DFT results

r2SCAN meta-GGA run on Ge₄Ni₆Y (space group R3̄m) finished: ρ = 8.32 g/cm³, formation energy with respect to competing phases = 141 meV atom⁻¹, cohesive energy per atom = 4.65 eV/atom, total DOS at the Fermi energy = 0.73 per eV per atom
r2SCAN meta-GGA run on HgCd3O4 (space group Pm-3m) finished: net spin moment = 0.0 μB/atom
r2SCAN+rVV10 run on AlLa₃Ni₃ (space group Cmcm) finished: average volume per atom = 21 Å³/atom
r2SCAN meta-GGA run on LiSr2O2Cl (space group R-3m) finished: ρ = 3.29 g/cm³, formation energy with respect to competing phases = 92 meV atom⁻¹, cohesive energy per atom = 4.65 eV/atom
HSE06 hybrid DFT run on In4Te3 (space group Pnnm) finished: computed lowest direct bandgap = 0.62 eV, computed Eg (with SOC) = 0.57 eV, ρ = 6.01 g/cm³, formation energy with respect to competing phases = 22 meV atom⁻¹; vs experiment: band gap 0.48 eV (In4Se3 type, orthorhombic, direct)
r2SCAN meta-GGA run on LaMg₂P₃Zn (space group P6₃/mmc) finished: ρ = 3.62 g/cm³, formation energy with respect to competing phases = -4 meV atom⁻¹, cohesive energy per atom = 3.71 eV/atom
r2SCAN meta-GGA run on MoNi2Rh (space group Pmm2), interstitial B finished: interstitial boron binding energy = -0.50 eV, V(host + one B atom) − V(host) = 6.9 Å^3, change in the cell's net magnetic moment due to a single boron interstitial = 0.00 μB
r2SCAN meta-GGA run on ZrTi2 (space group P6/mmm), (21-31) surface finished: work function φ = 3.4 eV
r2SCAN meta-GGA run on AuBaLaS₃ (space group Pnma) finished: ΔEf = -1.8 eV/atom
r2SCAN+rVV10 run on chalcopyrite MgSiAs2 (space group I-42d) finished: equilibrium crystal shape (ECS) elongation = 1, equilibrium morphology flatness = 1.03, fractional area of the dominant set of symmetry-equivalent faces on the Wulff polyhedron = 56 %, ⟨γ⟩_Wulff = 0.875 J/m2, formation energy at a particle size of 5 nm = -0.245 eV/atom, particle sphericity from the Wulff construction = 0.92
r2SCAN meta-GGA run on Al3TiN4 (space group Pm-3m) finished: average volume per atom = 9 Å³/atom
r2SCAN meta-GGA run on ZrNbGa (space group P63/mmc) finished: ρ = 7.67 g/cm³, formation energy with respect to competing phases = 60 meV atom⁻¹, cohesive energy per atom = 5.44 eV/atom, total DOS at the Fermi energy = 0.42 per eV per atom
HSE06 hybrid DFT run on Sn15RuTe16 (space group R3m) finished: computed E_gap = 0.0 eV
r2SCANh run on NiO₆Si₂Zn (space group C2/c) finished: ΔEf = -2.5 eV/atom
r2SCAN meta-GGA run on vasilite (Pd₁₆S₇) finished: average volume per atom = 16 Å³/atom; vs experiment: volume 15.48 Å³/atom (diffraction)
the study of a defect (r2SCAN, against HSE06's band edges) run on Sn3GeO8 (space group Immm), Sb on Sn's site finished: defect formation energy for a midgap Fermi level, minimized over the allowed atomic chemical potentials = -1.43 eV, formation energy of the defect on its preferred site (Fermi level at midgap, most favourable chemical potentials) = -1.43 eV